{"compound": "MgMnO3", "space_group": "R-3", "observed": "ordered moment 2.527 μB (for Mn, 3 K, powder neutron diffraction)", "method": "revTPSS", "highest spin moment of any atom [μ_B]": 2.724}
{"compound": "rutile VO2", "space_group": "P4_2/mnm, No. 136", "system": "(001) surface plane, 4.2 Å thick film", "method": "r²SCAN", "highest spin moment of any atom [μ_B]": 0.915}
{"compound": "monoclinic CrF2", "space_group": "P2_1/c, No. 14", "system": "(010) surface plane, 9.3 Å thick film", "method": "PBEsol+U", "highest spin moment of any atom [μ_B]": 3.753}
{"compound": "hexagonal LaYAuCuO4", "space_group": "P-6m2, No. 187", "system": "copper-site manganese, 1/6 substitution", "method": "PBEsol", "remark": "doubtful", "highest spin moment of any atom [μ_B]": 3.125}
{"compound": "CdI2-type FeBr2", "observed": "ordered moment 4.2 μB (for Fe, 4.2 K)", "method": "HSE06", "highest spin moment of any atom [μ_B]": 3.633}
{"compound": "rhombohedral CrBr3", "system": "sheet, 1-layer", "method": "PBE", "highest spin moment of any atom [μ_B]": 2.759}
{"compound": "rhombohedral LaBi2FeO6", "space_group": "R3, No. 146", "method": "PBE", "highest spin moment of any atom [μ_B]": 4.007}
{"compound": "hexagonal Hf3Co3Ge2Si", "space_group": "P-6, No. 174", "method": "PBE", "remark": "doubtful", "highest spin moment of any atom [μ_B]": 0.330}